AuCu I, uniaxial strain ∥ [110]: -0.8%; HSEsol; density of states within about 0.2 eV of the Fermi level: 0.232 states/eV per atom
trigonal In2BN2Sb (No. 156); r2SCAN+rVV10; volume: 17.1 Å³/atom
monoclinic Be2HgZnTeSe3 (No. 8), (001) biaxial strain, ε = +1.6%; r2SCAN; volume: 23.3 Å³/atom
orthorhombic intermetallic Pt5Ga3 (No. 55); r2SCAN; volume: 14.9 Å³/atom; vs experimental value: Pt5Ga3 (Cmmm): volume 14.74 Å³/atom (diffraction)
tetragonal Hf4MoC2N3 (No. 107); r2SCAN; volume: 11.5 Å³/atom
orthorhombic tantalum tungsten selenide TaW3Se8 (No. 25), (010) in-plane biaxial strain of +1.6%, no out-of-plane cell relaxation; r2SCAN+D3(BJ); calculated band gap: 0.00 eV
tetragonal barium iridium boride BaIr2B2 (No. 139); RPA@r2SCAN; formation energy: -0.50 eV/atom
cubic lead iron niobium oxide Pb2FeNbO6 (No. 225), uniaxial strain ∥ [110]: +2.4%; PBEsol (remark: not the ground state); spin polarisation near the Fermi level: -4.42 %; largest spin moment on one atom: 3.872 μB; energy relative to the unstrained cell: 3.552 meV/atom; uniaxial stress, positive in tension: 4.099 GPa; vs experimental value: unstrained PbFe0.5Nb0.5O3 (alloy, rhombohedral perovskite, R3): ordered moment 2.55 μB (polycrystal, for Fe, 4.2 K, neutron diffraction)
tetragonal chromium iron gallium nitride Cr2FeGaN (No. 123); PET-OMat-S (machine-learned potential); bulk modulus: 155 GPa
orthorhombic strontium tin sulfide SrSnS3 (No. 63); PET-MAD-S 1.6 (machine-learned potential) (remark: without LO-TO splitting); highest zone-center phonon frequency: 344 cm-1
orthorhombic platinum boride Pt2B (No. 58), at 16 gigapascals; r2SCAN; volume: 12.4 Å³/atom
AgAlOSe (P4/nmm); r2SCAN+rVV10; volume: 15.2 Å³/atom
triclinic Sb4As2SeS2 (No. 1), P1-ordered; optB88-vdW (remark: doubtful: it includes the strain energy of another functional's geometry); formation energy: -0.15 eV/atom
monoclinic silver zinc gallium sulfide AgZnGaS3 (No. 8), (001) biaxial strain, ε = +2%; LDA; mean electron effective mass: 0.12 m_e
In3AlSb4 (Pc); HSE06; density: 5.323 g/cm³; mean distance to the nearest neighbour: 2.748 Å; lattice constant a: 7.893 Å; lattice constant b: 9.119 Å; lattice constant c: 7.891 Å; β of the conventional cell: 109.4 °
cubic beryllium mercury sulfide BeHg3S4 (No. 215), at 2 gigapascals; LDA; mean electron effective mass: 0.08 m_e